1. AlGeTe3 (space group P-31m): HSE06 calculated minimum direct band gap 1.770 eV
2. CaAl2Te4 (space group I422): HSE06 calculated minimum direct band gap 2.180 eV
3. Au₃AsS₄ (space group Pmn2₁, no. 31): HSE06 (remark: doubtful: it relaxed to a cell whose proportions differ from the given one's by over 8%) calculated minimum direct band gap 0.594 eV
4. ordered Ca₂NCl₀.₅I₀.₅ (space group R3̄m, no. 166): PBE0 calculated minimum direct band gap 4.214 eV
5. Hf₂SnSSe₅ (space group P3m1, no. 156), biaxial ε∥ = -1%, (0001) plane: rev-vdW-DF2 calculated minimum direct band gap 0.856 eV
6. ordered Sn₀.₅Ge₀.₅O (space group P4/nmm, no. 129): HSE06 calculated minimum direct band gap 1.401 eV
7. SbAlCl₆ (space group C2/m, no. 12): GW (G₀W₀@r²SCAN) calculated minimum direct band gap 6.123 eV
8. Cs₂AlH₄F (space group P4/mmm, no. 123): RS-DDH calculated minimum direct band gap 4.807 eV, median of the optical transition energies 11.94 eV
9. ordered Mg₀.₄Cd₀.₂Zn₀.₄Te (space group I4̄m2, no. 119): MN15 calculated minimum direct band gap 3.072 eV
10. In₄Al₃P₄As₃ (space group R3m, no. 160): HSE06 calculated minimum direct band gap 1.569 eV
11. C20H14N4 (space group P-1): HSE06+D3 calculated minimum direct band gap 2.868 eV
12. Ge4Se3Te (space group Pm), -1.6% uniaxial strain along [010]: DD-r²SCANH calculated minimum direct band gap 1.184 eV
13. C₆H₁₁NO₂ (space group Pna2₁, no. 33), pressure: 4 GPa: M06-SX calculated minimum direct band gap 6.858 eV
14. La4SnPbO10 (space group P2/m), +4.5% uniaxial strain along [010]: LDA calculated minimum direct band gap 1.212 eV
15. C₆H₃Cl₃ (space group C2/c, no. 15), (001) biaxial strain, ε∥ = -2.4%, ε⊥ = 0: r²SCAN+rVV10 calculated minimum direct band gap 3.763 eV
16. C₂N₄O₄Te₃ (space group C2/c, no. 15), +2% [100] uniaxial strain: rVV10 calculated minimum direct band gap 0.423 eV
17. SrHOF (space group P6₃mc, no. 186), [11̄00]–[112̄0] shear strain: +1.5%: revM06 calculated minimum direct band gap 8.218 eV
18. H₃PS₄ (space group Cm, no. 8): r²SCANh calculated minimum direct band gap 3.939 eV
19. YInGaN₃ (space group Imm2, no. 44): PBEsol calculated minimum direct band gap 0.762 eV
20. orthorhombic mercury(II) oxide, -0.75% [100] uniaxial strain: rev-vdW-DF2 calculated minimum direct band gap 1.431 eV
21. LaBi2O4Cl (space group P4/mmm), +0.5% biaxial strain in the (001) plane: HSE06 calculated minimum direct band gap 2.660 eV, hole effective mass mh* harmonically averaged over directions 0.959 m0, median of the optical transition energies 7.438 eV; vs lab value: unstrained LaBi2O4Cl (P21/c): band gap = 2.79 eV (powder, optical absorption edge)
22. Mg4SnTe5 (space group Imm2): PBEsol calculated minimum direct band gap 1.425 eV
23. Cs₂NaNF₆ (space group Fm3̄m, no. 225), pressure: 6 GPa: DD-PBE0 calculated minimum direct band gap 5.955 eV
24. carbon diselenide (CSe₂) (space group Pbcn, no. 60): r²SCAN+D3(BJ) calculated minimum direct band gap 2.373 eV